Calculated properties

formula, symmetry, case, experiment, theory, remark, result
ordered W₀.₅Mo₀.₅Te₂, "Pmmn, no. 59", "sheet, 1 layer", -, rev-vdW-DF2, -, mean distance to the nearest neighbour 2.730 Å; height between the outermost atoms 3.635 Å; lattice constant a 3.532 Å; lattice constant b 6.119 Å
CaBe2As2, P-3m1, "(11-20) surface, 5.7 Å film", -, HSE06 hybrid DFT, -, computed smallest direct gap 1.782 eV
AsGaInSb(11-20), "P3m1, no. 156", 8.6 Å film, -, DFT (PBEsol), -, mean distance to the nearest neighbour 2.530 Å; distance between the film's outermost nuclei 7.018 Å; shortest distance between two atoms 2.404 Å
B₂NP, "P-4m2, no. 115", "Se-on-P substitution, 1 in 8", -, B3LYP, doubtful, net spin moment of the cell 0.000 μB; largest spin moment on one atom 0.000 μB
NbWTe4, P-6m2, "neutral W-on-Te antisite (next to 3 W), 24-atom cell", -, rev-vdW-DF2, -, mean outward shift of the defect site's first shell of neighbours -0.279 Å; largest shift of a host atom 0.285 Å
Ga₃Ni₂(0001), "P-3m1, no. 164", 14.8 Å film, -, DFT (PBE), -, density of states within about 0.2 eV of the Fermi level 0.291 states/eV per atom
LiS₆Ti₃, "P-3m1, no. 164", "neutral Ti on the Li site, 40-atom cell", -, optB88-vdW, -, density of states within about 0.4 eV of the Fermi level 0.471 states/eV per atom
ordered AlP₀.₆As₀.₄, "R3m, no. 160", -, -, DFT (PBEsol), -, hole mass (harmonic mean over directions) 0.300 m_e; shear modulus (Hill average) 43.16 GPa; Young's modulus (Hill average) 109.9 GPa; elastic constant C11 147.0 GPa; elastic constant C12 52.31 GPa
Cu2Al3, -, "(0001) film, about 10 Å thick, with Ir for the outermost Al", -, DFT (PBEsol), doubtful, density of states within about 0.2 eV of the Fermi level 0.578 states/eV per atom
CaNa₅P₃Sr(100), "I-4m2, no. 119", 9.9 Å film, -, HSE06@PBE, "doubtful: the step to a band edge, which was taken from another method's bands, may not hold here", electron affinity 2.19 eV
AgCl₂Li(10-10), "R-3m, no. 166", 7.5 Å film, -, PET-MAD-S 1.6 (machine-learned potential), -, surface energy 0.35 J/m2
PtTe2, P-3m1, "(11-20) surface, 4.1 Å film", -, DFT (PBE), -, density of states within about 0.2 eV of the Fermi level 0.567 states/eV per atom
Al₂N₃Sc, "P6₃mc, no. 186", "neutral N-site vacancy (next to 4 Al), 48-atom cell, from the pure elements", -, MACE-MPA-0 (machine-learned potential), -, formation energy 4.95 eV
PtSi₂Zr(010), "Pmc2₁, no. 26", 20.8 Å film, -, DFT (PBEsol), -, mean distance to the nearest neighbour 2.543 Å; distance between the film's outermost nuclei 19.79 Å; shortest distance between two atoms 2.455 Å
GeO₂, "P6₃22, no. 182", -, -, MACE-MPA-0 (machine-learned potential), -, highest zone-centre vibration of the computed cell 993.4 cm⁻¹
ThCl4, I41/amd, "neutral Th vacancy, 30-atom cell, Cl-rich", -, SCAN, doubtful: it includes the strain energy of another functional's geometry, formation energy 1.02 eV
CdGeN₂(11-20), "P3m1, no. 156", 9.8 Å film, -, DFT (PBEsol), doubtful: the gap is so narrow that the bands may be crossed or inverted, computed band gap 0.11 eV
CsCdBr3, P63/mmc, "(10-10) surface, 13.2 Å film", bulk CsCdBr3 (P63/mmc): optical gap 4.1 eV (experimental value quoted from earlier work), PBE0@PBE, -, computed band gap 4.95 eV
Cd₂Hg₃MgS₆, "Cm, no. 8", -, -, PBEsol+D3(BJ), -, mean electron effective mass 0.05 m_e
4H-SnS2, P63mc, "sheet, 4 layers", -, PET-OMAD-S+D3(BJ) (machine-learned potential), -, cleavage energy 0.53 J/m2
GaAsP2, Cm, "sheet, 1 layer", -, PBE+D3(BJ), -, mean distance to the nearest neighbour 2.332 Å; height between the outermost atoms 5.208 Å; lattice constant a 3.662 Å; lattice constant b 20.97 Å
SnSi3, P-4m2, -, -, DFT (PBE), -, volume 23.9 Å³/atom
ordered WGe₀.₅Si₁.₅(010), "Amm2, no. 38", 4.6 Å film, -, SevenNet-l3i5 (machine-learned potential), -, surface energy 1.23 J/m2
ordered ZnS₀.₇₅Se₀.₂₅(11-20), "P3m1, no. 156", 3.8 Å film, -, r2SCAN meta-GGA, -, ionization energy 6.47 eV
AsIn₃Sb₂, "P3m1, no. 156", "neutral Sb-site vacancy (site 1 of 2), 24-atom cell", -, DFT (PBEsol), -, mean outward shift of the defect site's first shell of neighbours -0.245 Å; largest shift of a host atom 0.452 Å
rock-salt LaSe, -, "neutral Se-site vacancy, 32-atom cell", -, DFT (PBE), -, mean outward shift of the defect site's first shell of neighbours 0.020 Å; largest shift of a host atom 0.020 Å
zinc-blende CTa, -, -, CTa (Fm-3m): formation enthalpy -144.1 kJ/mol (298 K), WC, doubtful: it includes the strain energy of another functional's geometry, formation energy -0.13 eV/atom
O₂Si, -, "(110) film, about 12 Å thick", -, PBE+D3(BJ), -, ionization energy 8.10 eV
ordered GaTe₀.₅Se₀.₅, "R3m, no. 160", -, -, optB88-vdW, doubtful: it includes the strain energy of another functional's geometry, formation energy -0.45 eV/atom
Fe(111), "Fm-3m, no. 225", 11.8 Å film, "Fe (δ, Im-3m): mean surface energy 1.91 J/m² (at melting point, in argon, zero creep)", r2SCAN meta-GGA, doubtful: it includes the strain energy of another functional's geometry, surface energy 3.00 J/m2
Ag₅IO₆, "R-3c, no. 167", "neutral I on the Ag site (6-fold site), 24-atom cell, from the pure elements", -, SevenNet-l3i5+D3(BJ) (machine-learned potential), -, formation energy 0.10 eV
Al₂AsGa₂Sb₃, "R3m, no. 160", -, -, rev-vdW-DF2, doubtful: it includes the strain energy of another functional's geometry, formation energy -0.20 eV/atom